First-principles data

PbAs₂O₆ (#162) was studied in PET-OMat-S (machine-learned potential), where its bulk modulus equals 114 GPa.

Within MACE-MPA-0 (machine-learned potential), Pb₂SnTiO₆ (#25) is found to have a bulk modulus of 73 GPa.

FePtNi₂ (#216) was studied in EAM (force field), where its bulk modulus equals 201 GPa.

sphalerite zinc monoselenide was studied in PET-MAD-S 1.6 (machine-learned potential), where its bulk modulus equals 61 GPa. As measured, it has a bulk modulus of 61.8 GPa.

Pd (Fm-3m) was studied in PBEsol, where its bulk modulus equals 204 GPa. Experimentally, Pd (Fm-3m) has a bulk modulus of 187 GPa (fcc, 298 K, annealed).

Within SevenNet-l3i5 (machine-learned potential), ordered PbHf₀.₅Ti₀.₅O₃ (#99) is found to have a bulk modulus of 100 GPa.

KH2PO3Se (Cm) was studied in SevenNet-l3i5+D3(BJ) (machine-learned potential), where its bulk modulus equals 24 GPa.

Within SevenNet-l3i5 (machine-learned potential), WMoCrN3 (R32) is found to have a bulk modulus of 314 GPa.

Ta₂Ru₂CN₃ (#12) was studied in MACE-MPA-0 (machine-learned potential) (remark: doubtful: it relaxed to a cell whose proportions differ from the given one's by over 8%), where its bulk modulus equals 240 GPa.

Within PET-OMat-S (machine-learned potential), NiAs-type CuSn is found to have a bulk modulus of 66 GPa.

Within r²SCAN+rVV10, omega-tungsten diboride is found to have a bulk modulus of 341 GPa. Measurements on it find a bulk modulus of 349 GPa (powder, ultrasonic).

MgCdZn2Se4 (P3m1) was studied in SevenNet-l3i5 (machine-learned potential), where its bulk modulus equals 48 GPa.